First-principles data

Formula & Symmetry & Case & experimental value & Theory & Remark & Result \\
\hline
intermetallic Co2AgSn4(10-11) slab & R-3m & 7.1 Å film & - & r2SCAN+rVV10 & doubtful: it includes the strain energy of another functional's geometry & surface formation energy 1.1 J/m2 \\
YScCu & P4/nmm & (100) surface, 11.1 Å film & - & r2SCAN+SOC & doubtful: it includes the strain energy of another functional's geometry & surface formation energy 1.3 J/m2 \\
intermetallic RuCo2Ni(11-20) slab & R3m & 3.8 Å film & - & HSE06 & - & computed band gap 0.0 eV \\
Cs2SiH6 & Fm-3m & - & - & r²SCAN & - & CBM effective mass 0.44 m_e \\
intermetallic Sc2NiAl & - & (110)-oriented film, about 9 Å thick, with In for the outermost Al & - & LDA & - & D(E) averaged from about 0.2 eV below to about 0.2 eV above EF 0.803 states/eV per atom \\
Ta4N5 (tantalum nitride) & - & (100)-oriented film, about 14 Å thick & - & HSE06 & - & vacuum work function 2.9 eV \\
Sc2Ni4GaGe3 (scandium nickel gallium germanide) & P-4m2 & Zn incorporated on the Ge sublattice (Zn_Ge) (4-fold site), 1 in 12 & - & r2SCAN-L & - & D(E) averaged from about 0.4 eV below to about 0.4 eV above EF 0.648 states/eV per atom \\
TiPtGa & P63/mmc & (11-20) surface, 6.5 Å film & - & r²SCAN & - & vacuum work function 4.8 eV \\
LiIrPb2O6 (lithium iridium lead oxide) & R3 & Ga incorporated on the Pb sublattice (Ga_Pb) (site 2 of 2), 1 in 8 & - & PBEsol & - & D(E) averaged from about 0.4 eV below to about 0.4 eV above EF 0.393 states/eV per atom \\
MnB2TiO6 & R-3 & neutral Ti on the Mn site (Ti_Mn), 40-atom cell & - & r²SCAN & doubtful: the run may have ended in a false, metastable or unconverged electronic or spin state & computed energy gap between occupied and unoccupied states 0.000 eV \\
Ga5AlN6 (gallium aluminum nitride) & Pmm2 & neutral interstitial O atom (O_i), 48-atom cell, from the pure elements & - & optB88-vdW & doubtful: it includes the strain energy of another functional's geometry & E_f 1.8 eV \\
LaCoGe2 (lanthanum cobalt germanide) & Cmcm & (001) surface plane, 12.6 Å film & - & r2SCAN+rVV10 & - & vacuum work function 3.9 eV \\
intermetallic Nb5Ir4Pd(101) slab & P4/mmm & 5.6 Å film & - & r²SCAN & - & ⟨dNN⟩ 2.646 Å; distance between the top and bottom atomic planes of the slab 5.124 Å; minimum distance between any two atoms 2.618 Å \\
WC-type RuB & - & - & - & HSE06 & - & D(E) averaged from about 0.4 eV below to about 0.4 eV above EF 0.210 states/eV per atom \\
ZrS2 & R-3m & - & ZrS2 (1T, P-3m1): band gap 1.7 eV & HISS & - & computed band gap 2.2 eV \\
Mn2PtCu & F222 & - & - & HSE06 & not the ground state & D(E) averaged from about 0.4 eV below to about 0.4 eV above EF 0.271 states/eV per atom; spin polarization P close to the Fermi level -17.43 %; maximum site-projected spin moment 4.397 Bohr magnetons \\
MoCoNi2 & Cmcm & (001) surface, 4.1 Å film & - & MACE-MPA-0 (machine-learned potential) & - & surface formation energy 2.2 J/m2 \\
wurtz-stannite Ag2CdSiS4 & - & Te incorporated on the S sublattice (Te_S) (site 1 of 3), 12.5% Te & undoped Ag2CdSiS4 (Pmn21): band gap 2.56 eV (powder, diffuse reflectance) & SOGGA & - & computed widest band gap in the vicinity of the Fermi level 0.466 eV; computed energy gap between occupied and unoccupied states 0.466 eV \\
MgMnP (magnesium manganese phosphide) & P4/nmm & (100) surface plane, 7.4 Å film & - & HSE06 & - & magnetic moment 1.3 μ_B/atom \\
intermetallic Ba3Sc2Bi4 & C2/m & neutral Sc on the Bi site (Sc_Bi) (3-fold site), 27-atom cell, from the pure elements & - & r2SCAN+rVV10 & doubtful: it includes the strain energy of another functional's geometry & E_f 3.8 eV \\
Au6CuInSn8 & P-3m1 & Al substituting for Sn (site 2 of 4), 1 in 24 & - & PBEsol & doubtful & D(E) averaged from about 0.4 eV below to about 0.4 eV above EF 0.354 states/eV per atom \\
intermetallic Co2Pd2Ni(11-20) slab & R3m & 3.9 Å film & - & PET-OMat-S (machine-learned potential) & - & surface formation energy 1.8 J/m2 \\
intermetallic V3RhAu & I4mm & Mn incorporated on the Rh sublattice (Mn_Rh), 1 in 5 & - & r²SCAN & doubtful & substitutional energy 0.7 eV \\
MgLa2Sn8 & P4/mmm & neutral Sn vacancy (site 2 of 3), 33-atom cell & - & BEEF-vdW & - & D(E) averaged from about 0.4 eV below to about 0.4 eV above EF 0.577 states/eV per atom \\